{"compound": "La2Pd2PBiO2", "space_group": "P4mm", "system": "at 2.5 GPa", "method": "HSE06", "average volume per atom [A^3/atom]": 19.0}
{"compound": "Zr₃VCo₂", "space_group": "Fmm2", "method": "HSE06", "average volume per atom [A^3/atom]": 16.8}
{"compound": "delafossite silver gallium oxide", "space_group": "R3̄m", "method": "GGA-PBEsol", "average volume per atom [A^3/atom]": 11.9, "observed": "AgGaO2 (Pna21): volume 13.59 Å³/atom (293 K, diffraction)"}
{"compound": "Ti2TaWN2", "space_group": "P4mm", "method": "TM", "average volume per atom [A^3/atom]": 12.3}
{"compound": "CdI2-type silicon disulfide", "system": "+1.5% isotropic strain within the (0001) plane", "method": "rVV10", "average volume per atom [A^3/atom]": 19.1, "observed": "unstrained SiS2 (I-42d): volume 21.34 Å³/atom (diffraction)"}
{"compound": "RuCu3", "space_group": "P-6m2", "method": "vdW-DF-C09", "average volume per atom [A^3/atom]": 12.1}
{"compound": "HfCuAl", "space_group": "P6̄m2", "method": "HSE06", "average volume per atom [A^3/atom]": 16.6}
{"compound": "yttrium oxytelluride (Y₂O₂Te)", "space_group": "I4/mmm", "system": "at 10 GPa", "method": "LDA", "average volume per atom [A^3/atom]": 16.4}